DFT results

At the PBEsol level, ZrRu₂Sn (space group Fm3̄m) (biaxial ε_∥ = -0.5%, (001) plane) shows a near-Fermi-level density of states (DOS, window half-width ≈ 0.2 eV) of 0.107 states/eV per atom, a strain-induced change in total energy of 0.999 meV per atom and a half-trace of the in-plane stress tensor (compression negative) of -1.964 GPa. According to PBEsol, D022 VPd₃ (space group I4/mmm) has a magnetization M of 0.1 μ_B/atom. At the PBEsol level, RbCsS (space group F4̄3m) shows a calculated density of 3.437 g/cm3, a mean distance to the closest neighbouring atom of 3.400 angstrom, a unit-cell edge length a of 7.852 angstrom and a Cs-site bond length averaged over the 4 nearest neighbours of 3.400 angstrom. At the HSE06 level, B2 HfNi (space group Pm-3m) shows a near-Fermi-level density of states (DOS, window half-width ≈ 0.2 eV) of 0.629 states/eV per atom and a mean Fermi velocity ⟨v_F⟩ of 6.175 10⁵ m/s. According to HSE06, YRhAu₂ (space group P4/mmm) has a formation energy per atom of -0.8 eV/atom. According to HSE06, YAlCO (space group R3̄m) (remark: without LO-TO splitting) has a top zone-centre optical mode of 776 1/cm. At the WC level, Ba₂ReH₇ (space group Cm) shows a formation energy per atom of -0.4 eV/atom. At the HSE12 level, Ni₂Te (space group Cmcm) (biaxial ε_∥ = +1.5%, (010) plane) shows a near-Fermi-level density of states (DOS, window half-width ≈ 0.2 eV) of 0.383 states/eV per atom. According to HSE06, Ag₂GeMoN₄ (space group I4̄) has a calculated bandgap energy of 1.7 eV. According to PBEsol, Sn2Ge3C (space group P3m1) (-1.2% biaxial strain in the (10-10) plane) has a mean atomic volume of 22 Å^3/atom. At the r2SCAN level, Ti4CdC2P (space group P-6m2) shows a calculated density of 5.398 g/cm3, a mean distance to the closest neighbouring atom of 2.295 angstrom, a unit-cell edge length a of 3.139 angstrom, a c-axis length of 12.94 angstrom and a Cd-site bond length averaged over the 12 nearest neighbours of 3.097 angstrom. At the r2SCAN+D3(BJ)-ATM level, K₃AuC₄N₄ (space group R3c) shows a static dielectric constant κ of 6. According to HSE06, ScZr₂MgN (space group P4/mmm) (+2.4% (001) biaxial strain, out-of-plane dimension fixed) has a near-Fermi-level density of states (DOS, window half-width ≈ 0.2 eV) of 0.384 states/eV per atom, a strain-induced change in total energy of 20.38 meV per atom and a half-trace of the in-plane stress tensor (compression negative) of 6.996 GPa. According to r2SCAN, Ba₂MnTeO₆ (space group Fm3̄m) (biaxial ε_∥ = +1.5%, (001) plane) (remark: not the ground state) has a calculated bandgap energy of 0.6 eV. According to HSE06, Ba₄Sb₂O (space group I4mm) (at the lattice parameters of Sr₄Sb₂O) has a mean distance to the closest neighbouring atom of 2.849 angstrom and a mean distance between the Ba site and its first-shell neighbors of 3.283 angstrom. At the PBEsol level, Ti₂TaMoC₄ (space group P2/m) (remark: without LO-TO splitting) shows a top zone-centre optical mode of 732 1/cm. At the r2SCAN-L level, Ga3Al2AsSb4 (space group Imm2) (-1.5% uniaxial strain along [010]) shows a strain-induced change in total energy of 1.086 meV per atom and a uniaxial normal stress (compression negative) of -1.344 GPa. At the HSE06 level, Be₃HgS₃Se (space group P3m1) shows a mean atomic volume of 17 Å^3/atom. At the mBEEF level, LiCaZnF6 (space group P312) shows a mean atomic volume of 12 Å^3/atom. According to Stillinger-Weber (force field), CdZn₂S₂Te (space group P3m1) has an elastic stiffness constant C44 of 31.26 GPa, a polycrystalline Poisson's ratio ν (Hill average) of 0.301, a polycrystalline longitudinal sound velocity of 5.208 km s⁻¹, a transverse acoustic velocity v_T in polycrystalline form of 2.776 km s⁻¹ and a Debye temperature from elastic constants of 318.2 K. At the r2SCAN level, BaMnSnSb (space group Cmcm) shows a calculated bandgap energy of 0.0 eV. At the HSE06 level, Ga₃NPAs (space group Imm2) (at the lattice parameters of Al₃NPAs) shows a calculated bandgap energy of 0.8 eV. As measured, unstrained Sn (Fd-3m) has a band gap of 0 eV (at an unstated temperature). At the HSE06 level, alpha-Sn (space group Fd-3m) (-2% uniaxial strain along [110]) (remark: doubtful) shows a calculated E_g^dir of 0.255 eV. At the PET-OMAD-S (machine-learned potential) level, ScZrRhCu (space group F4̄3m) (12 GPa) shows a lowest optical-branch frequency at the BZ center (negative for an imaginary mode) of 105.2 1/cm.